First-principles data

## orthorhombic FePtPdNi (Pmmm, #47)
DFT (PBE) results
remark: without LO-TO splitting
highest zone-center phonon frequency: 230 cm⁻¹

## monoclinic In$_{2}$GeSiO$_{7}$ (Cm, #8), (001) in-plane biaxial strain of +1.5%
r2SCAN meta-GGA results
energy relative to the unstrained cell: 2.875 meV/atom
mean in-plane stress, positive in tension: 2.661 GPa

## tetragonal YPt$_{2}$Sb$_{2}$ (I4/mmm, #139)
DFT (PBE) results
remark: doubtful
density: 10.33 g/cm³

## rhombohedral HfWCSi (R3m, #160), (0001) in-plane biaxial strain of -3%
rSCAN results
density of states within about 0.2 eV of the Fermi level: 0.582 states/eV per atom
mean Fermi velocity: 4.293 10⁵ m/s

## cubic BaTiO$_{3}$ (barium metatitanate) (Pm-3m, #221), same cell size and shape as PbTiO$_{3}$
DFT-LDA results
lowest optical phonon at the zone centre (negative if imaginary): 87.53 cm⁻¹

## Nb$_{2}$AlC MAX phase
MACE-MPA-0 (machine-learned potential) results
formation energy: -0.6 eV per atom

## monoclinic Ba$_{4}$Y$_{2}$ScInSe$_{10}$ (Cm, #8)
DFT-LDA results
mean electron effective mass: 0.43 electron masses

## hexagonal close-packed nickel
DFT (PBE) results
bulk modulus: 195 GPa
experimental value: Ni (fcc, Fm-3m): bulk modulus = 186 GPa

## tetragonal TiCo$_{2}$Al (P4/mmm, #123), (001) in-plane biaxial strain of -1%
DFT (PBE) results
density of states within about 0.2 eV of the Fermi level: 0.573 states/eV per atom
mean Fermi velocity: 2.869 10⁵ m/s
spin polarisation near the Fermi level: 40.25 %
largest spin moment on one atom: 0.624 μB
energy relative to the unstrained cell: 2.382 meV/atom
mean in-plane stress, positive in tension: -2.996 GPa
experimental value: unstrained TiCo2Al (Fm-3m): ordered moment = 0.35 μB (for Co)

## Fe2CoPd (P4/mmm)
DFT (PBEsol) results
remark: doubtful
mean Fermi velocity: 3.694 10⁵ m/s

## GeSSe, sheet, +2% biaxial strain in its plane
DFT (PBEsol) results
lowest optical phonon at the zone centre (negative if imaginary): 132.3 cm⁻¹

## orthorhombic AgCo$_{3}$ (Pmmm, #47)
EAM (force field) results
bulk modulus: 151 GPa

## AlB7N8 (Imm2)
DFT-LDA results
formation energy: -1.3 eV per atom

## beta-quartz silicon(IV) oxide, (10-10) in-plane biaxial strain of +3%
non-SCC DFTB (tight binding) results
volume: 13 Å³ per atom
experimental value: unstrained SiO2 (P6222): volume = 13.23 Å³/atom (diffraction)

## BaSe2 (I4/mmm)
DFT (PBEsol) results
remark: doubtful: it relaxed to a cell whose proportions differ from the given one's by over 8%
mean electron effective mass: 0.83 electron masses

## orthorhombic Mg$_{3}$SSe$_{2}$ (Imm2, #44)
PET-MAD-S 1.6 (machine-learned potential) results
bulk modulus: 50 GPa

## WReS$_{4}$, sheet, uniaxially strained by +1% along a shortest lattice vector
DFT (PBEsol) results
work function: 4.3 eV

## orthorhombic ordered In$_{0.5}$Ga$_{0.5}$N (Pmn2$_{1}$, #31), uniaxially strained by -1% along [010]
DFT (PBE) results
energy relative to the unstrained cell: 0.923 meV/atom
uniaxial stress, positive in tension: -2.047 GPa

## monoclinic ordered Mg$_{0.5}$Zn$_{0.5}$O (Pm, #6)
HSE06@PBE results
calculated band gap: 3.6 eV
experimental value: Mg0.5Zn0.5O (alloy): band gap = 4.5 eV (film, metastable solid solution)

## MnPS$_{3}$ (manganese thiophosphate), sheet
DFT (PBE) results
remark: not the ground state
ionization potential: 5.3 eV

## trigonal ordered WReS$_{0.5}$Se$_{3.5}$ (P3m1, #156)
DFT-LDA results
remark: doubtful: it includes the strain energy of another functional's geometry
formation energy: -0.4 eV per atom

## cubic Cd$_{2}$SrIrO$_{6}$ (Fm-3m, #225)
MACE-MPA-0 (machine-learned potential) results
formation energy: -1.1 eV per atom

## monoclinic RuCo$_{3}$Ge$_{2}$Si$_{2}$ (Cm, #8), (001) in-plane biaxial strain of -3%
DFT (PBEsol) results
density of states within about 0.2 eV of the Fermi level: 0.564 states/eV per atom
energy relative to the unstrained cell: 23.41 meV/atom
mean in-plane stress, positive in tension: -9.581 GPa

## hexagonal HfRhGe (P-62m, #189), under an applied pressure of 2 GPa
DFT (PBEsol) results
density of states within about 0.2 eV of the Fermi level: 0.639 states/eV per atom

## hexagonal ScZn$_{3}$ (P6$_{3}$/mmc, #194)
DFT (PBEsol) results
volume: 16 Å³ per atom

## orthorhombic ZnGeN2 (Pna21)
rev-vdW-DF2 results
hole mass (harmonic mean over directions): 0.446 m_e

## CoPd (P63/mmc)
EAM (force field) results
volume: 13 Å³ per atom

## orthorhombic ordered Zr$_{0.5}$Ti$_{0.5}$MoSi$_{2}$ (Pmm2, #25)
revTPSS results
density of states within about 0.2 eV of the Fermi level: 0.622 states/eV per atom

## AgP$_{2}$BiTe$_{6}$, sheet
DFT (PBE) results
remark: without LO-TO splitting
highest zone-center phonon frequency: 356 cm⁻¹

## rhombohedral AgLiSb$_{2}$F$_{12}$ (R-3m, #166)
PBE+D3(BJ) results
calculated band gap: 1.8 eV

## rhombohedral lanthanum aluminium oxide, uniaxially strained by +2.25% along [11-20]
DFT (PBEsol) results
energy relative to the unstrained cell: 4.437 meV/atom
uniaxial stress, positive in tension: 6.343 GPa

## orthorhombic Ti$_{2}$N$_{2}$O (Cmc2$_{1}$, #36)
DFT (PBE) results
remark: doubtful
mean distance to the nearest neighbour: 1.859 Å